Calculated properties

According to HSE06, Pd2Ni4AgAuSn4 in Immm has a calculated band gap of 0.00 eV.
According to PBEsol, α-V2O5 (+1.5% shear strain between [010] and [100]) (remark: without LO-TO splitting) has a highest zone-center phonon frequency of 1032 cm⁻¹. Measurements on unstrained V2O5 (layered V2O5 (PDF 41-1426), Pmmn) find a highest zone-centre phonon of 996 cm⁻¹ (powder, operando Raman spectroscopy).
According to PBEsol, TaRhAuMn in I-4m2 has a volume of 14.8 Å³ per atom.
According to r2SCAN+D3(BJ)-ATM, AgGaSe2O8 in C2/m has a mean electron effective mass of 0.41 electron masses.
According to PBEsol, GaAlB2N4 in R3m has a bulk modulus of 252 GPa.
At the HSE06 level, NiAlGe in F-43m (remark: doubtful: it includes the strain energy of another functional's geometry) shows a formation energy of -0.46 eV per atom.
At the LDA level, AuInS2 in P-4m2 shows a formation energy of -0.35 eV per atom.
At the HSE06 level, chalcopyrite CuInS2 in I-42d shows a lattice constant a of 5.551 Å, a lattice constant c of 11.19 Å, a density of 4.673 g/cm³, a mean distance to the nearest neighbour of 2.378 Å and a mean distance from Cu to its 4 nearest neighbours of 2.345 Å. Measurements on it find a = 5.528, c = 11.08 Å (chalcopyrite, 298 K) and a density of 4.75 g/cm³ (chalcopyrite).
According to GAM, YCuSeTe in R-3m has a volume of 30.4 Å³ per atom.
At the r²SCAN level, LiSr2AsO in P4/mmm shows a mean electron effective mass of 0.21 electron masses.
At the SevenNet-0+D3(BJ) (machine-learned potential) level, YInSiGeO7 in P1 shows a shear modulus (Hill average) of 46.42 GPa, a Young's modulus (Hill average) of 124.0 GPa, a highest zone-centre vibration of the computed cell of 962.7 cm⁻¹, an energy of mixing from YInGe2O7 and YInSi2O7 in the C2 structure of 6.426 meV/atom, a Poisson's ratio (Hill average) of 0.335 and a longitudinal speed of sound in a polycrystal of 6.253 km/s.
At the optPBE-vdW level, InSbS4 in P2/m (-0.5% uniaxial strain along [010]) shows a lowest optical phonon at the zone centre (negative if imaginary) of 66.91 cm⁻¹.
According to SevenNet-l3i5 (machine-learned potential), famatinite (Cu3SbS4) has a formation energy of -0.24 eV per atom. When it is measured, the formation enthalpy is -248 kJ/mol (powder, 298 K, EMF).
According to r²SCAN, ScInAl2N4 in C2/m has a formation energy of -1.16 eV per atom.
According to PBEsol, TeO2 in Fdd2 (-1% uniaxial strain along [010]) (remark: doubtful: it relaxed to a cell whose proportions differ from the given one's by over 8%) has an energy relative to the unstrained cell of 0.517 meV/atom and a uniaxial stress, positive in tension of -1.006 GPa.
According to evGW@r2SCAN, K6Au4BrCl in I4/mmm has a calculated band gap of 1.61 eV.
According to rVV10, YHSe2 in Pmn2_1 has a hole mass (harmonic mean over directions) of 0.559 m_e, a shear modulus (Hill average) of 16.52 GPa, a Young's modulus (Hill average) of 41.28 GPa and a Poisson's ratio (Hill average) of 0.249.
At the PBEsol level, Ti2AlC in R-3m shows a density of states within about 0.2 eV of the Fermi level of 0.369 states/eV per atom and a mean Fermi velocity of 3.969 10⁵ m/s.
According to PBEsol, wurtz-stannite AgCd2GaSe4 has a transverse speed of sound in a polycrystal of 1.703 km/s and an elastic Debye temperature of 192.4 K.
According to HSE06, Sr4Au4As3P in Imm2 (-1% biaxial strain in the (001) plane) has a lattice constant a of 6.099 Å, a lattice constant b of 12.90 Å, a lattice constant c of 7.879 Å, a density of 7.467 g/cm³, a mean distance to the nearest neighbour of 2.682 Å and a shortest distance from As to its first shell of neighbours of 2.495 Å.
At the r²SCAN level, Ta2Ti3Ir in R-3m shows a density of states within about 0.4 eV of the Fermi level of 0.749 states/eV per atom.
According to r2SCAN+SOC, Nb4Ti3Mo2 in P-3m1 has a density of states within about 0.2 eV of the Fermi level of 1.333 states/eV per atom.
According to PBEsol, Y2InAl in Amm2 has a volume of 26.0 Å³ per atom.
At the MS0 level, TaNbF8 in Cmmm (remark: doubtful: it includes the strain energy of another functional's geometry) shows a formation energy of -2.91 eV per atom.